formula & symmetry & functional & E_form [eV atom⁻¹] & lab value \\
\hline
sodium arsenide & P63cm, no. 185 & hybrid DFT (HSE06) & -0.48 & formation enthalpy = -200 kJ/mol, or -0.53 eV/atom (powder, experimental enthalpy quoted from thermochemical tables) \\